Simulation summary

1. TiAl$_{5}$ in C2/m: PBEsol ΔH$_{f}$ -0.15 eV atom⁻¹
2. orthorhombic copper germanate in Pmma, Fe on the Ge site, 1/6 substitution: r2SCAN (remark: not the ground state) net μ$_{spin}$ per cell 10 μ_B, largest on-site spin moment 3.805 μ_B
3. SrO$_{4}$Cl$_{2}$, two-dimensional (2D) nanosheet: HSE06 calculated maximum gap around the Fermi energy 4.733 eV, calculated electronic gap between occupied and empty levels 4.733 eV
4. SrAu$_{10}$Zn$_{2}$ in P$\bar{1}$, neutral Au vacancy defect (14-fold site), 26-atom supercell: r2SCAN DOS near E$_{F}$ (about ±0.4 eV) 0.270 states/eV per atom
5. Sr$_{3}$CoC$_{3}$N$_{3}$(0001) surface in P6$_{3}$/m, 5.3 Å thin film: PBEsol specific surface energy 0.63 J/m²
6. HfCrP, film with its surfaces parallel to the (001) planes, ~8 Å thick, outermost Hf replaced by Nb: PBEsol (remark: doubtful) mean nearest-neighbor separation 2.440 angstrom, vertical distance between the top and bottom atoms 5.819 angstrom, substituent–host NN distance in the slab 2.520 angstrom
7. Ti$_{2}$Cr$_{2}$CuTe$_{8}$ in Imm2: HSE06 total magnetic moment per atom 0.45 μB per atom
8. Y$_{2}$GeSb in Cmcm: SG4 DOS near E$_{F}$ (about ±0.2 eV) 0.360 states/eV per atom
9. Nb5W2Mo5 in C2/m: HSEsol DOS near E$_{F}$ (about ±0.4 eV) 0.482 states/eV per atom
10. Pt$_{2}$Al$_{3}$ in P$\bar{3}$m1, Ti on the Pt site, 1/18 substitution: r2SCAN-L DOS near E$_{F}$ (about ±0.4 eV) 0.286 states/eV per atom
11. PtCdAg$_{3}$ in Cm: SOGGA (remark: doubtful: it includes the strain energy of another functional's geometry) enthalpy of mixing ΔH$_{mix}$ from the I4/m end members PtAg$_{4}$ and PtCd$_{4}$ -46.41 meV/atom
12. SnGeSeTe in R3m, neutral Te-on-Sn antisite, 28-atom cell, from the pure elements: r2SCAN E$_{f}$ 1.83 eV
13. SmRh in Pm-3m: BEEF-vdW (remark: doubtful: it includes the strain energy of another functional's geometry) ΔH$_{f}$ -0.37 eV atom⁻¹
14. Sc$_{2}$Ni$_{12}$P$_{7}$ in P$\bar{6}$, neutral antisite P on the Sc sublattice (15-fold site), 42-atom supercell: r2SCAN DOS near E$_{F}$ (about ±0.4 eV) 0.493 states/eV per atom
15. MoIr(110) surface in P4/mmm, 9.7 Å thin film: HSE06 (remark: doubtful: it includes the strain energy of another functional's geometry) specific surface energy 3.60 J/m²
16. TaNbSi$_{2}$P$_{2}$ in P4mm, neutral Ta vacancy defect, 24-atom supercell: SCAN DOS near E$_{F}$ (about ±0.4 eV) 0.235 states/eV per atom
17. CaZnCdTeO$_{6}$ in R3: PBEsol orientationally averaged effective hole mass (harmonic average) 2.804 mₑ, VRH shear modulus G 54.64 GPa, Young's modulus E in the Hill approximation 144.4 GPa, elastic modulus C$_{11}$ 232.2 GPa, elastic modulus C$_{12}$ 122.1 GPa, elastic modulus C$_{13}$ 88.52 GPa
18. PtPd$_{8}$Sn$_{2}$, film with its surfaces parallel to the (001) planes, thickness ≈ 12 Å, indices referred to the ordered cell, Cu substituted for the outermost Pd: PBEsol electron work function 4.41 eV
19. Mg2ZrTi in P4mm: EAM (force field) (remark: doubtful: it relaxed to a cell whose proportions differ from the given one's by over 8%) VRH shear modulus G 27.82 GPa, Young's modulus E in the Hill approximation 73.88 GPa, elastic modulus C$_{11}$ 130.6 GPa, elastic modulus C$_{12}$ 34.75 GPa, elastic modulus C$_{13}$ 57.44 GPa, elastic modulus C$_{33}$ 86.61 GPa
20. Sr-hardystonite (strontium zinc silicate), Sb on the Zn site, 1/4 substitution: PBEsol net μ$_{spin}$ per cell 1 μ_B, largest on-site spin moment 0.186 μ_B
21. CdZn$_{3}$Sn$_{2}$O$_{8}$ in R$\bar{3}$m, neutral antisite Zn on the Sn sublattice, 28-atom supercell: TASK net μ$_{spin}$ per cell 1.998 μ_B, largest on-site spin moment 0.355 μ_B
22. Ba$_{3}$Sr$_{2}$CaO$_{6}$ in P$\bar{6}$2m: SevenNet-0 (machine-learned potential) ΔH$_{f}$ -2.58 eV atom⁻¹
23. half-Heusler LuPtSb in F$\bar{4}$3m, Pb on the Sb site, 1/8 substitution: r2SCAN unit cell dimension a 6.508 angstrom, average of the 4 shortest interatomic distances from the doping site 2.856 angstrom, ΔV/V (per-atom volumes) 0.751 %
24. Mn2CoGe in F-43m: r2SCAN unit cell dimension a 5.947 angstrom; vs measured: a = 5.8 Å (polycrystal, powder XRD)
25. Fe$_{6}$GaGe in P$\bar{6}$m2, neutral Fe vacancy defect (site 1 of 2), 24-atom supercell: HSE06 DOS near E$_{F}$ (about ±0.4 eV) 0.356 states/eV per atom, spin polarisation near the Fermi level -35.41 %, net μ$_{spin}$ per cell 46.28 μ_B, largest on-site spin moment 2.958 μ_B
26. PdAl in P2$_{1}$3, Li on the Pd site, 1/16 substitution: HSE06 DOS near E$_{F}$ (about ±0.4 eV) 0.193 states/eV per atom
27. Ni$_{2}$SeTe$_{2}$(001) surface in P$\bar{1}$, 9.9 Å thin film: r2SCAN+rVV10 DOS near E$_{F}$ (about ±0.2 eV) 0.612 states/eV per atom
28. C15b HfNi$_{5}$: PBEsol compression modulus 214 GPa
29. Sc5Fe in C2/m, (100) surface, 15.3 Å film: MS-PBEl electron work function 2.98 eV
30. IrAl$_{6}$Si$_{2}$(10$\bar{1}$0) surface in P$\bar{6}$2m, 11.5 Å thin film: r2SCAN+SOC DOS near E$_{F}$ (about ±0.2 eV) 0.226 states/eV per atom
31. MgBe2P2 in P-3m1, (11-20) surface, 10.9 Å film: WC (remark: doubtful: it includes the strain energy of another functional's geometry) specific surface energy 1.15 J/m²
32. WSnS$_{4}$ in P$\bar{3}$m1: r2SCAN+D3(BJ) unit cell dimension a 3.365 angstrom, c-axis lattice parameter 24.64 angstrom